* Sr$_4$SiI$_4$ (C2/m): r2SCAN+rVV10 cell volume per atom 40.1 A^3/atom
* EuOs$_4$B$_4$ (P4$_2$/n): r2SCAN meta-GGA cell volume per atom 12.7 A^3/atom
* Ti$_2$PbC MAX phase: r2SCAN meta-GGA cell volume per atom 15.6 A^3/atom
* K$_2$Li$_2$TiSe$_4$ (I$\bar{4}$2m): HSEsol cell volume per atom 31.9 A^3/atom
* GdZnAl (P6$_3$/mmc): r2SCAN meta-GGA cell volume per atom 21.0 A^3/atom
* NaFeF$_4$ (I4$_1$md): r2SCAN+U cell volume per atom 12.6 A^3/atom [observed: NaFeF4 (P21/c): volume 12.99 Å³/atom (diffraction)]
* K$_2$BaSiO$_4$ (Pmn2$_1$): r2SCAN meta-GGA cell volume per atom 17.0 A^3/atom
* NdMnRh$_3$B (P6/mmm): r2SCAN meta-GGA cell volume per atom 15.5 A^3/atom
* (C2H4O)(Br2) (Cmcm): r2SCAN+D4 cell volume per atom 15.3 A^3/atom
* CaMg2Bi2 (P-3m1): r2SCANh cell volume per atom 30.0 A^3/atom [observed: volume 29.57 Å³/atom (173 K, diffraction)]
* Ag$_2$RuTaO$_6$ (R$\bar{3}$): r2SCAN meta-GGA cell volume per atom 11.6 A^3/atom
* ZrRuSb (F$\bar{4}$3m): r2SCAN meta-GGA cell volume per atom 21.0 A^3/atom
* Mn$_2$Fe$_2$Ge (I4/mmm): r2SCAN meta-GGA cell volume per atom 12.9 A^3/atom
* Li$_2$FeH$_4$ (I4/mmm): r2SCAN meta-GGA cell volume per atom 7.2 A^3/atom
* CsBeTaO$_4$ (F$\bar{4}$3m): r2SCAN meta-GGA cell volume per atom 18.5 A^3/atom
* NbWNi$_2$B$_2$ (P2$_1$/m): GGA-PBE cell volume per atom 10.7 A^3/atom
* Cr$_4$Sb$_3$AsO$_{16}$ (Fmmm): r2SCAN+U cell volume per atom 10.5 A^3/atom
* K$_6$LaSb$_3$ (C2/m): r2SCAN meta-GGA cell volume per atom 42.2 A^3/atom
* ZnAl$_2$Te$_4$ (I$\bar{4}$2m): r2SCAN+rVV10 cell volume per atom 30.3 A^3/atom
* TlNbO4 (P2/c): r2SCAN+rVV10 cell volume per atom 12.7 A^3/atom
* HfZr$_2$O$_6$ (P2$_1$/c): r2SCAN meta-GGA cell volume per atom 11.5 A^3/atom
* LuO(OH) (Pnma): r2SCAN+D4 cell volume per atom 10.2 A^3/atom
* K$_2$TaTcN$_4$ (P2$_1$): r2SCAN+rVV10 cell volume per atom 17.9 A^3/atom
* Nb$_2$Mo$_2$O$_{11}$ (C2/m): r2SCAN meta-GGA cell volume per atom 16.3 A^3/atom